At the MACE-MPA-0+D3(BJ) (machine-learned potential) level, Na3LiSr2O4 [No. 8] shows a cell volume per atom of 15 Å³/atom.
According to DFT-r2SCAN, AgGaSe2 [No. 115] (uniaxial strain ∥ [110]: +2.4%) (remark: without LO-TO splitting) has a highest optical phonon frequency at Γ of 264 1/cm. In the lab, unstrained AgGaSe2 (I-42d) shows a highest zone-centre phonon of 252 cm⁻¹ (by infrared spectroscopy).